Formula & Space group & System & Functional & Computed energy band gap [eV] & lab value \\
\hline
ordered Ge$_{0.25}$Si$_{0.75}$ & P$\bar{4}$m2, #115 & [110], [001] shear strain component = +3% & rev-vdW-DF2 & 0.17 & - \\
AgMo3 & P4/mmm & - & revPBE & 0.00 & - \\
Sn$_2$Mg$_3$S$_2$ & R$\bar{3}$m, #166 & - & r²SCAN & 0.00 & - \\
rhombohedral LaAlO3 & R-3c & -0.5% biaxial strain in the (0001) plane & PBE+D3(BJ) & 3.84 & unstrained LaAlO3 (perovskite, R-3c): band gap = 5.6 eV \\
K$_3$P & Fm$\bar{3}$m, #225 & - & HSE06@PBE & 1.69 & - \\
ordered Ga$_{0.5}$Al$_{0.5}$N & R3m, #160 & - & GGA-PBEsol & 2.53 & - \\
LuCuS2 & P3m1 & - & PBE0 & 2.99 & - \\
Ga$_2$NP & Pmc2$_1$, #26 & - & HSE03 & 0.88 & - \\
GeSiC2 & P-4m2 & - & LDA & 1.44 & - \\
α-AlLiO$_2$ & - & [0001], [1$\bar{1}$00] shear strain component = +3.38% & HSE06@PBE & 8.27 & - \\
Rb$_2$Sb$_2$Al$_2$O$_7$ & P$\bar{3}$m1, #164 & in the unit cell of K$_2$Sb$_2$Al$_2$O$_7$ & HSE06 & 4.50 & - \\
B1 SrTe & - & (111)-plane biaxial strain: +2.4% & GGA-PBEsol & 1.45 & unstrained SrTe (Fm-3m): smallest direct gap = 3.6 eV (optical spectroscopy) \\